DFT results

crystal; symmetry; case; theory; mean atomic volume [Å³/atom]; lab value
Ti2HfCN2; I4/mmm; -; MACE-MPA-0 (machine-learned potential); 10.6; -
tetragonal BaSrTi2O6 (BST50); #123; uniaxial strain ∥ [001]: +1.5%; GGA-PBE; 12.8; -
rock-salt HfN; Fm-3m; -; GGA-PBE; 11.8; volume = 11.53 Å³/atom (diffraction)
rhombohedral Ge2Si3C3Sn2; #160; -; r²SCAN+rVV10; 16.1; -
orthorhombic SrAl2HfO6; #44; -; PET-OMat-S (machine-learned potential); 10.6; -
orthorhombic Al4AsSb3; #65; under an applied pressure of 6 GPa; LAK; 19.6; -
4H-silicon carbide; -; -; GGA-PBE; 10.5; SiC (R3m): volume = 10.33 Å³/atom (diffraction)
tetragonal Ba3TiO5; #140; under an applied pressure of 16 GPa; GGA-PBE; 15.6; -
Mn2SSe; P-6m2; at 15 GPa; GGA-PBEsol; 12.6; -
cubic CrS2 (chromium disulfide); #227; +3% equibiaxial strain in (001); PET-OMat-S (machine-learned potential); 18.3; -
δ-titanium mononitride; -; -1.5% equibiaxial strain in (001); PET-OMat-S (machine-learned potential); 9.4; unstrained TiN (Fm-3m): volume = 9.51 Å³/atom (diffraction)
trigonal HfTaZrN3; #156; -; PET-OMat-S (machine-learned potential); 11.5; -
YRh2Ge2; I4/mmm; -; LDA; 16.7; volume = 17.18 Å³/atom (diffraction)
LaYAl2O6; R32; -2% uniaxial strain along [0001]; GGA-PBE; 10.7; -
rhombohedral Hg2AsBr; #160; -; PBE+D3(BJ); 32.0; -
trigonal Zn4SSeTe2; #156; -; revPBE; 26.4; -
rhombohedral ZrTiN2; #166; -; PET-OMAD-S (machine-learned potential); 10.5; -
CuPt-ordered In2PAs; -; -; PBE+D3(BJ); 27.3; -
MoReS4; P-6m2; at 1.5 GPa; rev-vdW-DF2; 17.1; -
tetragonal Ge3Si; #115; uniaxial strain ∥ [001]: +2%; GGA-PBE; 23.0; -
trigonal GaAl5P3As3; #156; -; LDA; 21.1; -
Li2Cr4O7; C2/c; -; PBE+U; 11.1; -
trigonal Al4TeSeS2; #156; -; LDA; 23.7; -
cubic KNaZn2F6; #225; under an applied pressure of 6 GPa; PET-OMAD-S (machine-learned potential); 12.2; -